HSE06 predicts that tetragonal CuAg (I4_1/amd, tetragonal) has a calculated band gap of 0.0 eV.
r2SCAN+SOC gives tetragonal Y2PdAg (P4/mmm, tetragonal) (+1% biaxial strain parallel to (110)) a volume of 23 Å³/atom.
optPBE-vdW gives orthorhombic MgZnO2 (Pmn2_1, orthorhombic) (+1.6% biaxial strain parallel to (001)) an energy relative to the unstrained cell of 2.765 meV/atom and a mean in-plane stress, positive in tension of 2.172 GPa.
BLYP predicts that tetragonal CoMn3Ni4 (P4/mmm, tetragonal) (uniaxial [110] strain of +1.6%) (remark: not the ground state) has a calculated band gap of 0.0 eV.
PBEsol+D3 predicts that CdMg4S4Se (I-4m2) (-4.5% biaxial strain in the (110) plane) has a volume of 23 Å³/atom.
DD-PBE0 predicts that orthorhombic K5H4Cl (Immm, orthorhombic) (cell parameters taken from Rb5H4Cl) has a calculated smallest direct gap of 6.385 eV.
LDA gives CsRbHOI (Cm) an electron effective mass of 0.35 m_e.
DD-RSH-CAM gives CaReF6 (R-3m) (on the lattice of SrReF6) a magnetic moment of 0.4 μB/atom.
DD-r2SCANH gives monoclinic GaScIn2N4 (Cm, monoclinic) (+2% equibiaxial strain in (100), other strain components zero) a calculated band gap of 2.0 eV.
PET-OMat-S (machine-learned potential) predicts that LaIr3Pt2 (P6/mmm) has a volume of 18 Å³/atom.
SevenNet-l3i5 (machine-learned potential) predicts that rhombohedral RbAgF2 (R-3m, rhombohedral) has a bulk modulus of 15 GPa.
r2SCAN gives cubic Co2ZnSn (Fm-3m, cubic) (+2.4% equibiaxial strain in (110), other strain components zero) a mean distance to the nearest neighbour of 2.596 Å, a shortest distance from Co to its first shell of neighbours of 2.592 Å and a longest distance from Co to its first shell of neighbours of 2.647 Å.
PBEsol predicts that triclinic LaIn2AuO6 (P-1, triclinic) has a volume of 14 Å³/atom.
When unstrained CaTe (Fm-3m) is measured, the optical gap is 4.1 eV. PBEsol0 gives B1 CaTe (-3.6% biaxial strain parallel to (001)) a calculated band gap of 2.6 eV.
r2SCAN gives CdSbP (C2) a formation energy of -0.1 eV/atom.
r2SCAN gives trigonal GaAl3Sb4 (P3m1, trigonal) (remark: without LO-TO splitting) a highest zone-center phonon of 329 cm-1.
SevenNet-l3i5 (machine-learned potential) gives monoclinic VAu5 (P2/m, monoclinic) (+1.5% biaxial strain parallel to (001)) a highest zone-centre vibration of the computed cell of 169.4 cm⁻¹, an energy relative to the unstrained cell of 1.774 meV/atom and a mean in-plane stress, positive in tension of 1.021 GPa.
r2SCAN predicts that CsAuTe (Cmcm) has a mean electronic relative permittivity of 4.510 and a long-wavelength refractive index (mean over directions) of 2.124.
PET-OMat-S (machine-learned potential) predicts that IrCuAl2 (Fm-3m) has a bulk modulus of 168 GPa.
BEEF-vdW gives tetragonal Ba3PtO4 (I4/mmm, tetragonal) a lowest optical phonon at the zone centre (negative if imaginary) of 23.48 cm⁻¹.
r2SCAN+rVV10 gives L10 MnRh a magnetic moment of 2.1 μB/atom.
In the lab, Mg2SiO4 (spinel, Fd-3m) at ambient pressure shows a highest zone-centre phonon of 837 cm⁻¹ (powder, micro-Raman). r2SCAN predicts that tetragonal Mg2SiO4 (I-42d, tetragonal) (at 3 GPa) (remark: without LO-TO splitting) has a highest zone-center phonon of 970 cm-1.
PET-OMat-S+D3(BJ) (machine-learned potential) predicts that rhombohedral Cs2Na2HgP2 (R-3m, rhombohedral) has an elastic constant C44 of 2.67 GPa, a Poisson's ratio (Hill average) of 0.373, a longitudinal speed of sound in a polycrystal of 2.203 km/s, a transverse speed of sound in a polycrystal of 0.991 km/s and an elastic Debye temperature of 101.9 K.
PET-OMat-S (machine-learned potential) gives monoclinic AuAlSe2 (C2/m, monoclinic) a volume of 24 Å³/atom.